First-principles data

The (110) surface of Sc2GaN3 in I4/mmm (6.6 Å film) was studied in PBEsol, where its E_vac − E_VBM equals 3.92 eV. A (110)-oriented surface of magnesium metavanadate in #12 (d_slab = 12.7 Å) was studied in LDA, where its E_vac − E_VBM equals 7.61 eV. Within HSE03, the (11-20) surface of CdZnO2 in P3m1 (10.1 Å film) is found to have an E_vac − E_VBM of 6.45 eV. A 2D slab of tungsten disulfide in #194 (3-layer) was studied in PBE+SOC, where its E_vac − E_VBM equals 5.14 eV. Measurements on WS2 (R3m) find an ionisation energy of 5.74 eV (film, 1 layer).